Simulation summary

According to DFT (r2SCAN), AlBaSiH (P3m1) has a volume per atom of 21.2 Å3/atom. At the r²SCAN+D3 level, NOCl<sub>2</sub> (P-1) shows a formation energy per atom of -0.10 eV atom⁻¹. According to LAK, KBaP (P63/mmc) has a mass per unit volume of 3.60 g cm⁻³. According to DFT (r2SCAN), BePt<sub>4</sub>KAs<sub>2</sub> (P4/mmm) has a magnetic moment per atom of 0.00 μB per atom. According to DFT (PBE), Pu2Tc3Ru3B4 (P6/mmm) has a maximum magnetic moment on an individual atom of 4.47 μB, a spontaneous magnetization of 0.60 T, a magnitude of the spin polarization at the Fermi level of 44 % and a lowest energy among non-FM spin configurations, referenced to FM of 22 meV per magnetic atom. At the r²SCAN+U level, CrAgF<sub>4</sub> (P2<sub>1</sub>/c) shows a magnetic moment per atom of 0.00 μB per atom. At the DFT (r2SCAN) level, HgK (P-1) shows a volume per atom of 37.4 Å3/atom. When it is measured, the volume is 36.73 Å³/atom (diffraction). At the hybrid DFT (HSE06) level, NaK<sub>2</sub>Sb (P6<sub>3</sub>/mmc) shows a calculated band gap of 0.95 eV. At the DFT (PBE) level, double perovskite Cs2NaMoCl6 (Fm-3m) shows a maximum magnetic moment on an individual atom of 2.00 μB, a spontaneous magnetization of 0.00 T and a lowest energy among non-FM spin configurations, referenced to FM of -5 meV per magnetic atom. At the DFT (PBE) level, Au<sub>7</sub>La<sub>2</sub>Sb<sub>3</sub> (R32) shows a volume per atom of 23.6 Å3/atom. At the DFT (r2SCAN) level, RbCuCl3 (I4/mcm) shows a maximum magnetic moment on an individual atom of 0.43 μB, a spontaneous magnetization of 0.00 T and a lowest energy among non-FM spin configurations, referenced to FM of -45.5 meV per magnetic atom. At the DFT (PBE) level, Hg2GeSe4 (I-42m) shows a mass per unit volume of 5.78 g cm⁻³, a formation energy with respect to competing phases of 77 meV/atom and a crystal binding energy relative to isolated atoms of 2.25 eV atom⁻¹. When Hg2GeSe4 (low-temperature tetragonal, I-4) is measured, the density is 7.223 g/cm³ (298 K, calculated from lattice parameters, X-ray). At the r²SCAN+U level, MoVRbCl<sub>6</sub> (P3m1) shows a mass per unit volume of 2.74 g cm⁻³ and a formation energy with respect to competing phases of 15 meV/atom. According to DFT (PBE), TaLaO<sub>4</sub> (I4<sub>1</sub>/amd) has a magnetic moment per atom of 0.00 μB per atom. At the DFT (r2SCAN) level, Mo<sub>2</sub>LuTlO<sub>8</sub> (P-3m1) shows a volume per atom of 19.0 Å3/atom. At the DFT (PBE) level, ZnGdKS<sub>3</sub> (Cmcm) shows a volume per atom of 25.8 Å3/atom.